Simulation summary

| formula | space group | system | method | remark | result | observed |
|---|---|---|---|---|---|---|
| ordered Ge0.5Si0.5O2 | I-4 | - | DFT-HSE06 | - | formation energy per atom -2.3 eV atom⁻¹ | - |
| Be2InLiTe4 | I-4 | - | r2SCAN+rVV10 | - | density ρ 5.04 g/cm³; energy above the convex hull of competing phases 24 meV/atom; cohesive energy 3.34 eV atom⁻¹ | - |
| NiP2 | Pnnm | - | DFT-r2SCAN | - | ρ_ph(300 K) along the best-conducting direction (r2SCAN) 15.42 uOhm cm; ratio of the largest to the smallest principal resistivity calculated with r2SCAN 1.36; phonon-limited resistivity at 77 K from the Ziman formula (r2SCAN) 1.42 uOhm cm; temperature coefficient of resistivity (TCR) due to electron-phonon scattering at room temperature 0.429 % per K; electron transport lifetime τ_tr at room temperature (Drude model, r2SCAN) 41.3 fs; r2SCAN plasma frequency 2.58 eV | - |
| Al6Be5O14 | P21 | - | DFT-r2SCAN | - | shear modulus 124 GPa; Young's modulus E 309 GPa | - |
| CsSnSb | P63mc | temperature: 600, bands: hse06, carriers: holes, doping: 19 | strained cells' levels (r2SCAN, without spin-orbit coupling) | - | hole deformation potential 1.3 eV | - |
| In3Ru | P42/mnm | - | Boltzmann equation in r2SCAN | - | coherence fraction κ_C/(κ_P + κ_C) at room temperature from r2SCAN BTE calculations 5.00 %; highest-to-lowest directional ratio of lattice thermal conductivity κ_l at room temperature obtained by solving the BTE with r2SCAN force constants 1.20; lowest principal lattice thermal conductivity at room temperature from the phonon Boltzmann equation with r2SCAN force constants 3.33 W/m·K; average frequency-normalised phonon linewidth at room temperature (Boltzmann transport, r2SCAN) 1.20 %; κ_l,avg at room temperature (r²SCAN) 3.77 W/m·K | thermal conductivity 2 W/(m K) (polycrystal, 290 K, steady state) |
| In2Se3 | Cm | - | optB86b-vdW | - | density ρ 5.91 g/cm³; energy above the convex hull of competing phases -21 meV/atom | In2Se3 (P63/mmc): density 5.67 g/cm³ |
| Ta2O3Br3 | Amm2 | - | DFT-HSE06 | - | calculated energy band gap 1.9 eV | - |
| IrMgS3Sb(100) surface | P21 | - | r2SCAN+rVV10 | - | surface energy per unit area 0.9 J m⁻² | - |
| CdNa4Tl3 | P-4m2 | - | DFT-r2SCAN | - | net spin moment 0.0 μB/atom | - |
| CdGd2O4 | Fd-3m | temperature: 300 | Boltzmann equation in PET-OMat, on a structure that the potential relaxed and DFT didn't | without scattering by spins | lattice thermal conductivity along the b axis at room temperature from the Boltzmann transport equation with a machine-learning potential 5.90 W/m·K; MLIP-based BTE lattice thermal conductivity along c at room temperature 5.90 W/m·K | - |
| O3SZr2 | Pcca | temperature: 300 | Boltzmann equation in r2SCAN | - | κ_l,avg at room temperature (r²SCAN) 3.9 W/m·K; r2SCAN average phonon linewidth-to-frequency ratio at room temperature 3.5 %; coherence fraction κ_C/(κ_P + κ_C) at room temperature from r2SCAN BTE calculations 24.14 % | - |
| Bi4Ta6Nb12O13 | P4/mmm | - | DFT-r2SCAN | the magnetic order is undecided | net spin moment 0.0 μB/atom | - |
| O2SnZn | Pca21 | gap: G0W0 | derived from HSE06, and from the Bethe-Salpeter equation (on r2SCAN's bands, from G0W0's gap), with any spin-orbit correction | - | first bright exciton energy with spin-orbit correction 3.61 eV | - |
| ordered Hf0.25Zr0.5Ti0.25Pt | Pm | - | DFT-r2SCAN | - | K_0 183 GPa | - |
| Pd6YZr | P4/mmm | - | DFT-r2SCAN | - | K_0 159 GPa | - |
| BiSb3Zn2 | P41 | temperature: 600, bands: hse06, carriers: electrons, doping: 19 | perturbation theory (r2SCAN) | - | electronic contribution to the dielectric constant as entered in AMSET 14.2 | - |
| Mo4Re3RuZr4 | P3m1 | - | DFT-r2SCAN | - | net spin moment 0.0 μB/atom | - |
| CdGaGeInN4 | P21 | - | DFT-r2SCAN | - | density ρ 6.69 g/cm³; cohesive energy 3.90 eV atom⁻¹ | - |
| KAgTa2Si4O14 | P21 | - | DFT-r2SCAN | - | density ρ 4.64 g/cm³; energy above the convex hull of competing phases 14 meV/atom; cohesive energy 6.37 eV atom⁻¹ | - |
| Bi2F9O6Y5 | Pc | temperature: 300 | Boltzmann equation in the hybrid HSE06 | - | average lattice thermal conductivity at room temperature from the Boltzmann transport equation (HSE06) 1.33 W/m·K; lattice thermal conductivity along the least conductive direction at room temperature (BTE, HSE06) 1.13 W/m·K; HSE06 Boltzmann-transport lattice thermal conductivity anisotropy (highest/lowest direction) at room temperature 1.52; mean relative phonon linewidth at room temperature (HSE06) 4.9 %; relative coherence contribution to the lattice thermal conductivity at room temperature (HSE06) 50 % | - |
| MgRb6Sn6Tl6 | R-3 | temperature: 300 | Boltzmann equation in the hybrid HSE06 | - | average fractional linewidth Γ/ω at room temperature from the HSE06 phonon BTE 9.17 % | - |
| double perovskite Ca3O6W | - | - | r2SCANh | without LO-TO splitting | highest phonon wavenumber at q = 0 (without LO–TO splitting) 828 cm^-1 | highest zone-centre phonon 811 cm⁻¹ (powder, Raman) |
| Hg3MoO6 | Ia-3 | - | r2SCAN+U | - | density ρ 8.42 g/cm³; energy above the convex hull of competing phases 140 meV/atom | - |
| B2 IrLu | Pm-3m | - | DFT-r2SCAN | - | RMS Fermi velocity v_F,rms 5.67 10⁵ m/s; plasma frequency ω_p along a 3.96 eV; plasma frequency along the b axis 3.96 eV; plasma energy along the c direction 3.96 eV | - |
| TiNb4Al | P4/mmm | - | DFT (LDA) | - | K_0 166 GPa | - |
| MoNb5SnTe | Pmm2 | - | r2SCAN+rVV10 | - | net spin moment 0.0 μB/atom | - |
| CuS8Sc6 | Fm-3m | - | r2SCAN, for the best-conducting or the mean polarisation | above a zero of ε1 at 1.36 eV that is too damped to count | lowest plasmon energy for the electric field along the most conductive direction or averaged over directions 11.53 eV | - |
| Ru4Sc3Ti | Im-3m | - | DFT-r2SCAN | - | calculated energy band gap 0.0 eV | - |
| Cs2FH2O6P2Sc | P-3m1 | - | DFT-r2SCAN | - | density ρ 3.34 g/cm³; energy above the convex hull of competing phases 79 meV/atom; cohesive energy 4.84 eV atom⁻¹ | - |
| CN2Zn(112) surface | I-4m2 | - | r2SCAN+rVV10 | - | surface energy per unit area 0.8 J m⁻² | - |
| As5CdCuGe3 | P1 | temperature: 300 | Boltzmann equation in PET-MAD, on a structure that the potential relaxed and DFT didn't | - | proportion of lattice thermal conductivity due to interband phonon tunnelling at room temperature (Boltzmann transport, machine-learned interatomic potential) 1.39 %; relative contribution of four-phonon processes to the scattering of heat-carrying modes at room temperature, from the Boltzmann transport equation with a machine-learned potential 7.6 %; phonon MFP at 50% of cumulative κ_L at room temperature from the Boltzmann transport equation with an MLIP 155.2 nm; κ_ph(300 K) along a from Boltzmann transport with a machine-learned force field 7.86 W/m·K; lattice thermal conductivity along the b axis at room temperature from the Boltzmann transport equation with a machine-learning potential 7.94 W/m·K; MLIP-based BTE lattice thermal conductivity along c at room temperature 7.84 W/m·K | - |